DFT results

As measured, AgInSe2 (I-42d) has a highest zone-centre phonon of 219 cm⁻¹ (single crystal, polarised far-infrared reflectivity at room temperature). According to LDA, tetragonal silver indium diselenide (remark: without LO-TO splitting) has an ω_max(Γ) of 211 1/cm. According to PBEsol, rhombohedral Sr₂AsCl (R3̄m) (+3% equibiaxial strain in (0001), other strain components zero) (remark: without LO-TO splitting) has an ω_max(Γ) of 152 1/cm. At the PET-OMAD-S (machine-learned potential) level, tetragonal ZnPtSr₂ (P4/mmm) (remark: without LO-TO splitting) shows an ω_max(Γ) of 153 1/cm. At the PBEsol level, rhombohedral DyNaS₂ (R3̄m) (remark: without LO-TO splitting) shows an ω_max(Γ) of 265 1/cm. According to r2SCAN, rhombohedral Ga₂InB₂Sb₅ (R3m) (P = 1.5 GPa) (remark: without LO-TO splitting) has an ω_max(Γ) of 561 1/cm. According to PET-OMat-S (machine-learned potential), trigonal HgCdMgS₃ (P3m1) (remark: without LO-TO splitting) has an ω_max(Γ) of 336 1/cm. According to PET-OMat-S (machine-learned potential), rhombohedral AlGa₆P₅As₂ (R3m) (remark: without LO-TO splitting) has an ω_max(Γ) of 433 1/cm. According to r2SCAN, hexagonal NiTiGe (P6̄m2) (remark: without LO-TO splitting) has an ω_max(Γ) of 300 1/cm. According to r2SCAN, orthorhombic In₂AuLaSi (Imm2) (remark: without LO-TO splitting) has an ω_max(Γ) of 323 1/cm. According to HSE06+D3, rhombohedral LaHBrI (R3m) (P = 1.5 GPa) (remark: without LO-TO splitting) has an ω_max(Γ) of 1004 1/cm. According to PBEsol, C15 Co₂Nb (biaxial ε∥ = +3%, (001) plane) (remark: without LO-TO splitting) has an ω_max(Γ) of 345 1/cm. At the r2SCAN level, orthorhombic Ni₂W (Cmcm) (remark: without LO-TO splitting) shows an ω_max(Γ) of 275 1/cm. According to PBEsol, monoclinic ordered CuInS₁.₅Te₀.₅ (C2) (under +2.4% shear between [100] and [010]) (remark: without LO-TO splitting) has an ω_max(Γ) of 303 1/cm. At the r2SCAN level, trigonal SnGeC (P3m1) (remark: without LO-TO splitting) shows an ω_max(Γ) of 716 1/cm. According to PET-MAD-S 1.6+D3(BJ) (machine-learned potential), cubic GaOsNbCa (F4̄3m) (remark: without LO-TO splitting) has an ω_max(Γ) of 293 1/cm. At the optPBE-vdW level, cubic AgMoFr₂Br₆ (Fm3̄m) (remark: without LO-TO splitting) shows an ω_max(Γ) of 195 1/cm.